MgSc₂SnN₄ (space group Pmm2)
functional: optB88-vdW
calculated minimum direct band gap: 0.736 eV

Pb₃Mg₂S₅ (space group I4/mmm)
functional: HSE06
calculated minimum direct band gap: 1.157 eV

Be₂CuAlTe₄ (space group I4̄2m)
functional: DD-r2SCANH
calculated minimum direct band gap: 2.636 eV

Ca₃MgZn₂N₂As₂ (space group Pm)
functional: LDA
calculated minimum direct band gap: 0.302 eV

Hg2GeS4 (space group I-42m)
functional: HSE06
calculated minimum direct band gap: 2.102 eV
median optical transition energy: 6.382 eV

CaIrO3-type aluminum oxide (space group Cmcm)
functional: DSH
calculated minimum direct band gap: 8.011 eV
experimental value: Al2O3 (sapphire, R-3c): band gap 9.0 eV

MoO₃ (molybdenum(VI) oxide) (space group Cc)
functional: HSE06
calculated minimum direct band gap: 3.506 eV
median optical transition energy: 6.034 eV
experimental value: MoO3 (orthorhombic alpha-MoO3, Pnma): smallest direct gap 3.2 eV (nanostructure, diffuse reflectance spectroscopy)

Sc₂Se₂Te (space group Immm)
functional: mBJ
calculated minimum direct band gap: 1.626 eV

CaMgTi4O10 (space group Amm2), -0.5% uniaxial strain along [001]
functional: HSE06
calculated minimum direct band gap: 4.702 eV
hole effective mass m_h* harmonically averaged over directions: 2.135 m₀

Sr₄Pb₃O₁₀ (space group I4/mmm), on the lattice of Sr4Sn3O10
functional: r2SCAN
calculated minimum direct band gap: 1.613 eV

Mg₃Sc₂O₆ (space group R3m)
functional: optPBE-vdW
calculated minimum direct band gap: 2.889 eV

RbTlZn₂P₂ (space group P3̄m1)
functional: HSE12
calculated minimum direct band gap: 1.809 eV

Ge2S3H2 (space group R-3), at 6 GPa
functional: RS-DDH
calculated minimum direct band gap: 3.301 eV

C₈H₁₄O₄ (space group P1), +1% biaxial strain in the (010) plane
functional: r2SCAN0
calculated minimum direct band gap: 8.010 eV

C32H22O2 (space group P21/c), at 2 GPa
functional: PBEsol+D3(BJ)
calculated minimum direct band gap: 1.594 eV

ScTeCl (space group Pmmn)
functional: B1WC
calculated minimum direct band gap: 1.521 eV